Within GAM, Al9NiPt5 [R3] is found to have a DOS near E_F (about ±0.4 eV) of 0.231 states/eV per atom and an Al3Ni2–Al3Pt2 mixing energy (P-3m1 endmembers as reference) of 8.534 meV per atom. Within PBEsol, Hf3Se [Cmcm] is found to have a Debye temperature Θ_D from the average sound velocity of 248.4 K. Within HSE06, the (001) Pd3CuZn surface [Cmcm] (6.1 Å film) is found to have a calculated energy gap of 0.00 eV. Ca2BiS [R-3m] was studied in r²SCAN+SOC, where its DOS near E_F (about ±0.2 eV) equals 0.349 states/eV per atom and its average Fermi velocity equals 5.443 10⁵ m/s. The (100) surface of YPd2Sn2 [P4/nmm] (4.4 Å film) was studied in r2SCAN, where its DOS near E_F (about ±0.2 eV) equals 0.539 states/eV per atom. Within r²SCAN0, W substituting for Zn in ilmenite-type ZnSnO3 [R-3] (1 in 8) is found to have a calculated maximum gap around the Fermi energy of 2.375 eV, a calculated HOMO-LUMO energy gap ΔE_HL of 2.216 eV and a total spin moment m_s of the cell of 2 μB. In the lab, undoped ZnSnO3 (R-3) shows a band gap of 3.7 eV (powder, optical absorption). WRh [P-1] was studied in HSE06, where its DOS near E_F (about ±0.4 eV) equals 0.604 states/eV per atom. Within r²SCAN-L, As_Al in purple gold (AuAl2) (1 in 16) is found to have a DOS near E_F (about ±0.4 eV) of 0.284 states/eV per atom. Neutral Va_N (site 1 of 3) in Ta4WC2N3 [P3m1] (40-atom cell, from the pure elements) was studied in MACE-MPA-0 (machine-learned potential), where its formation energy equals 3.13 eV. Within r2SCAN, the (110) surface of Ba3Pd2Ge4 [C2/m] (15.9 Å film) is found to have a surface formation energy of 0.75 J m⁻². The (101) surface of TiZn [P4/mmm] (4.5 Å film) was studied in PBEsol, where its E_vac − E_F equals 4.35 eV. the (001) Mn2VS4 surface [C2/m] (5.2 Å film) was studied in PBEsol, where its average nearest-neighbor distance ⟨d_NN⟩ equals 2.150 Å, its z_max − z_min of the slab's atomic positions equals 4.381 Å and its shortest interatomic distance d_min equals 2.107 Å.